Calculated properties

When VTi3Si4 (Pmmm) is calculated with r2SCAN, the average DOS within approximately ±0.2 eV of the Fermi level is 0.583 states/eV per atom. We ran PBEsol on CsRbYTlCl6 (F-43m) (on the lattice of CsRbScTlCl6) and found that its mean distance to the closest neighbouring atom is 2.852 Å and its avg. NN distance at the Y site (6 neighbors) is 2.562 Å. When LaBi2O4Cl (P4/mmm, No. 123) (under +2.25% shear between [110] and [001]) is calculated with PBEsol+D3(BJ), the computed energy gap is 1.11 eV. As measured, unstrained LaBi2O4Cl (P21/c) has a band gap of 2.79 eV (powder, optical absorption edge). When MgZnGe2O6 (R3) is calculated with TASK, the m_e* is 0.35 mₑ. When a two-dimensional (2D) nanosheet of WVS2Te2 is calculated with PBE, the computed energy gap is 0.00 eV. We ran GFN1-xTB (tight binding) on WMoS2Se2 (P-6m2, No. 187) (ε_biax = +1.5% in the (0001) plane) (remark: doubtful: it relaxed to a cell whose proportions differ from the given one's by over 8%) and found that its lowest ω_opt(Γ) (< 0 if imaginary) is 22.66 cm-1. When In2CS (R3m, No. 160) is calculated with PET-MAD-S 1.6 (machine-learned potential), the elastic stiffness constant C44 is 18.45 GPa. We ran PBEsol on Re3Pd5 (Pmm2, No. 25) and found that its average DOS within approximately ±0.2 eV of the Fermi level is 0.811 states/eV per atom. We ran r2SCAN on cubic PbMoO3 (constrained to the BaMoO3 lattice) and found that its bulk modulus K is 172 GPa. We ran PW91 on cubic SrTiO3 (at p = 1.5 GPa) and found that its m_e* is 0.54 mₑ. In the lab, SrTiO3 (Pm-3m) shows an electron mass of 1.5 mₑ (a cyclotron mass, at a low temperature, by quantum oscillations, on electron-doped single crystals). When SnO2 (P3221) is calculated with PBE, the ε_s is 7.6. As measured, SnO2 (cassiterite, P42/mnm) has a static permittivity of 14 (natural mineral, dielectric-liquid separation method). When a sheet of ScBiSe2Te is calculated with revPBE (remark: doubtful), the E_vac − E_CBM is 4.08 eV.